Calculated properties

crystal & space group & functional & result & lab value \\
\hline
tetragonal AgCd2GaSe4 & I-42m & HSE06 hybrid DFT & theoretical direct gap E_g^dir 1.44 eV; theoretical band gap with SOC 1.38 eV & AgCd2GaSe4 (phase not stated): band gap 1.7 eV (293 K, approximate value); AgCd2GaSe4 (Pmn21): band gap 1.7 eV (293 K, optical absorption edge) \\
NaCd2CrF8 & Cmmm & r2SCAN+U & theoretical direct gap E_g^dir 3.52 eV & - \\